Simulation summary

Sr$_{2}$NBr in R$\bar{3}$m; DFT-PBEsol; calculated band gap 1.84 eV
LuVHg in Fmm2; DFT-PBEsol; net magnetic moment 0.00 μB per atom
SiGe in R3m; rVV10; calculated smallest direct gap 0.693 eV
CdHgAsBr in P3m1, in the CdHgAsCl lattice; PBE+D3(BJ); density of states within about 0.2 eV of the Fermi level 0.122 states/eV per atom
Mn$_{2}$NiCo in Pmm2; SCAN; density of states within about 0.2 eV of the Fermi level 1.092 states/eV per atom; mean Fermi velocity 2.061 10⁵ m/s; spin polarisation near the Fermi level 9.57 %; largest spin moment on one atom 2.979 μB
rock-salt HfN; DFT-PBE; density of states within about 0.2 eV of the Fermi level 0.314 states/eV per atom; mean Fermi velocity 10.59 10⁵ m/s; shear modulus (Hill average) 160.5 GPa; Young's modulus (Hill average) 402.0 GPa; elastic constant C11 583.4 GPa; elastic constant C12 113.8 GPa [observed: shear modulus = 202 GPa (cubic), Young's modulus = 411 GPa (rock salt), C11 = 679 GPa (rock salt), C12 = 119 GPa (295 K, neutron scattering)]
NiCu in P$\bar{6}$m2, -1% isotropic strain within the (0001) plane; PET-OMat-S (machine-learned potential); volume 11.1 Å³ per atom
ordered Cd$_{0.5}$Zn$_{0.5}$S in P3m1, +3% [11$\bar{2}$0] uniaxial strain; hybrid DFT (HSE06) (remark: doubtful: it includes the strain energy of another functional's geometry); energy relative to the unstrained cell 4.848 meV/atom
In2GaP3 in I-4m2; PET-OMat-S (machine-learned potential); lowest optical phonon at the zone centre (negative if imaginary) 65.01 cm⁻¹
Mg3SbBi in P3m1, -0.8% biaxial strain in the (0001) plane; DFT (r2SCAN); calculated smallest direct gap 1.176 eV
CoPt$_{2}$NiAl$_{4}$ in I4mm, +2% isotropic strain within the (001) plane; DFT (LDA); net magnetic moment 0.03 μB per atom
Pt$_{2}$S$_{2}$SeTe in Cm, -3% [100] uniaxial strain; PET-OMat-S (machine-learned potential) (remark: doubtful: it relaxed to a cell whose proportions differ from the given one's by over 8%); volume 21.3 Å³ per atom
Ta$_{2}$N$_{2}$PBr in Pc; PBE+D3(BJ); formation energy -0.65 eV per atom
TaV$_{5}$CN$_{5}$ in P3m1; DFT-PBEsol; formation energy -1.03 eV per atom
B2 W$_{0.5}$Mo$_{0.5}$; SCAN; density of states within about 0.2 eV of the Fermi level 0.434 states/eV per atom; mean Fermi velocity 6.915 10⁵ m/s
Sn$_{2}$BiNbO$_{6}$ in Pmm2; rVV10; mean electron effective mass 0.60 electron masses
B1 ZnO; DFT-PBE; highest zone-centre vibration of the computed cell 498.1 cm⁻¹
ordered Al$_{0.75}$In$_{0.25}$P in P$\bar{4}$3m, +0.5% isotropic strain within the (001) plane; SevenNet-l3i5 (machine-learned potential); volume 22.3 Å³ per atom
BiVO4 in P4/nbm, +2% biaxial strain in the (001) plane; DFT-PBEsol; volume 12.7 Å³ per atom [observed: unstrained BiVO4 (Pbcn): volume = 13.44 Å³/atom (diffraction)]
BaW$_{6}$O$_{18}$ in P6mm, -1.5% isotropic strain within the (0001) plane; DFT-PBEsol (remark: doubtful); energy relative to the unstrained cell 9.925 meV/atom
ordered Hf$_{0.5}$Ti$_{0.5}$Se$_{2}$ in P2$_{1}$/m; MACE-MPA-0 (machine-learned potential); volume 22.2 Å³ per atom
Li$_{2}$SnPbI$_{6}$ in P4/m; PET-OMAD-S (machine-learned potential) (remark: without LO-TO splitting); highest zone-center phonon frequency 113 cm⁻¹
MoVS3Se in P3m1, -0.75% uniaxial strain along [1-100]; PBE+D3(BJ); volume 17.5 Å³ per atom
BaPbTiSnO6 in P4/nmm; SevenNet-l3i5+D3(BJ) (machine-learned potential); volume 13.4 Å³ per atom
nitratine (NaNO3) in R-3c, at 4 GPa; HSE06@PBE; calculated band gap 5.28 eV
ordered InSe$_{0.5}$S$_{0.5}$ in P$\bar{3}$m1; PBE+D3(BJ); lattice constant a 3.956 Å; lattice constant c 16.46 Å; density 5.072 g/cm³; mean distance to the nearest neighbour 2.598 Å; shortest distance from Se to its first shell of neighbours 2.644 Å; longest distance from Se to its first shell of neighbours 2.644 Å
BAlN$_{2}$ in P3m1; DFT-PBEsol; calculated band gap 3.81 eV
LuRhCo in Imma, -1.5% biaxial strain in the (001) plane; PET-OMat-S (machine-learned potential); energy relative to the unstrained cell 4.058 meV/atom; mean in-plane stress, positive in tension -2.794 GPa
HfCl$_{4}$ in P2/c, +1.5% isotropic strain within the (001) plane; DFT (LDA); calculated band gap 3.81 eV
wurtzite GaN in P63mc; DFT (r2SCAN); volume 11.4 Å³ per atom [observed: volume = 11.52 Å³/atom (diffraction)]
TiZrPTe$_{2}$, atomically thin sheet; rSCAN; work function 5.15 eV
ZrMo$_{3}$C$_{2}$N$_{2}$ in P$\bar{3}$m1; PET-OMAD-S (machine-learned potential); lowest optical phonon at the zone centre (negative if imaginary) 104.3 cm⁻¹